First-principles data

compound, symmetry, system, theory, remark, result, experiment
YSc2Al3N6, P2/m, -, r2SCAN meta-GGA, -, hole eff. mass (directional harmonic avg.) 0.346 mₑ, -
Al2AsSb, "R3m, #160", "neutral antisite arsenic on the antimony sublattice (As_{Sb}), 28-atom cell, from the pure elements", WC, doubtful: it includes the strain energy of another functional's geometry, formation energy -0.56 eV, -
Co3Si2, "P-6m2, #187", "(11-20) surface, 5.6 Å film", DFT (PBEsol), -, E_surf 2.16 J m⁻², -
PdSe2, Pa-3, -, SevenNet-0 (machine-learned potential), -, average volume per atom 20.3 A^3/atom, PdSe2 (Pbca): volume 21.20 Å³/atom (diffraction)
NbSiC2, R3m, "N substituting for C (next to 3 Nb and 1 Si), 1 in 14", DFT (PBE), -, N(E) within ~0.4 eV of EF 0.419 states/eV per atom, -
2H-tantalum disulphide, "P6_3/mmc, #194", "2D sheet, 4 layers", vdW-DF-C09, -, WF 6.14 eV, TaS2 (P63/mmc): work function 5.6 eV
KI, Fm-3m, "neutral I interstitial, 32-atom cell", DFT (PBEsol), -, total spin moment per cell 1 μB; largest local spin magnetic moment μ_spin 0.299 μB, -
Mo2Se3Te, "P3m1, #156", "neutral antisite selenium on the tellurium sublattice (Se_{Te}), under -1.5% of biaxial strain in the (0001) plane, 24-atom cell", PBE+D3(BJ), -, mean outward relaxation of the nearest neighbours around the defect -0.030 angstrom; maximum atomic displacement in the host lattice 0.030 angstrom, -
Ag2PdSn, "P2_1/m, #11", "(010) surface, 9.4 Å film", DFT (PBEsol), -, WF 4.64 eV, -
L10 NiPt, P4/mmm, "(110) surface, 17.1 Å film", vdW-DF-cx, -, magnetic moment 0.52 μ_B/atom, -
Sr2MnO4, I4/mmm, -, TPSS, -, largest local spin magnetic moment μ_spin 2.529 μB, "ordered moment 2.42 μB (K2NiF4 type, for Mn, along c, neutron diffraction)"
PtPdTe4, "P2_1/c, #14", "(001) surface, 6.6 Å film", PET-OMAD-S (machine-learned potential), -, E_surf 0.30 J m⁻², -
anti-CdCl2-type dicesium oxide, "R-3m, #166", "(11-20) surface, 4.1 Å film", r2SCAN meta-GGA, -, E_vac − E_VBM 1.96 eV, -
Al4PAs3, "Cm, #8", -, MACE-MPA-0 (machine-learned potential), -, softest optical mode frequency at q = 0 (negative if unstable) 84.73 cm-1, -
Ti2HfCN2, "Imm2, #44", "neutral hafnium vacancy (V_{Hf}), 30-atom cell, from the pure elements", r2SCAN meta-GGA, -, formation energy 4.67 eV, -
rock-salt lead monoselenide, -, "(001) surface, 9.1 Å film", DFT (PBE), -, computed lowest direct band-gap energy E_dir 0.738 eV, "bulk PbSe (rocksalt, Fm-3m): smallest direct gap 0.29 eV (300 K, direct)"
AgCdIn, "Fmmm, #69", "(110) surface, 4.7 Å film", SevenNet-l3i5 (machine-learned potential), -, E_surf 0.41 J m⁻², -
AuCuSn2, P-3m1, -, SevenNet-0 (machine-learned potential), -, C44 19.21 GPa, -
BiSb3Se2Te4, "Cm, #8", "2D sheet, 1 layer", r2SCAN+D3(BJ), -, E_f -0.18 eV atom⁻¹, -
La2Pt3AuSn2Si2, C2, -, DFT-LDA, -, N(E) within ~0.4 eV of EF 0.467 states/eV per atom, -
CaMn2Ge2, "I4/mmm, #139", "(100) surface, 3.9 Å film", MACE-MPA-0 (machine-learned potential), -, E_surf 1.27 J m⁻², -
GaAl, -, "film, in (10-10) orientation,, about 8 Å thick ({211} on the underlying cubic axes), with Zn for the outermost Al", DFT (PBE), -, WF 4.13 eV, -
cubic indium mononitride, -, "(110) surface, 10.6 Å film", DFT (PBEsol), -, E_vac − E_VBM 5.29 eV, -
GeSb2Se2Te2, "R3m, #160", "2D sheet, 1 layer", DFT (PBE), -, computed energy gap 0.56 eV, -
TiGe2O6, "C2, #5", "(001) surface, 17.6 Å film", DFT (PBE), -, E_vac − E_VBM 8.13 eV, -
GaS (gallium monosulfide), -, "tin on the gallium site (Sn_{Ga}) in a sheet, 1 in 18", DFT-LDA, -, computed largest gap near EF 1.504 eV; computed energy gap between occupied and unoccupied states 0.000 eV, -
MnFe, Pm-3m, "neutral Fe vacancy, 32-atom cell", DFT-LDA, -, mean outward relaxation of the nearest neighbours around the defect -0.076 angstrom; maximum atomic displacement in the host lattice 0.076 angstrom, -
TiO2 (titanium(IV) oxide), "Pnma, #62", "(010) surface, 7.5 Å film", DFT (PBE), -, E_vac − E_VBM 7.71 eV, "TiO2 (anatase, I41/amd): ionisation energy 7.3 eV (valence band maximum relative to vacuum)"
LaFeSi, "P4/nmm, #129", -, DFT (PBE), -, N(E) within ~0.2 eV of EF 0.895 states/eV per atom, -
HfZrO4, P21, "neutral O interstitial, 24-atom cell, from the pure elements", DFT (PBE), -, formation energy 1.63 eV, -
O3-potassium chromium disulfide, -, "(11-20) surface, 3.6 Å film", DFT-LDA, -, largest local spin magnetic moment μ_spin 3.190 μB, -
Si3CGe2, "I-4m2, #119", -, DFT (PBEsol), -, average volume per atom 17.1 A^3/atom, -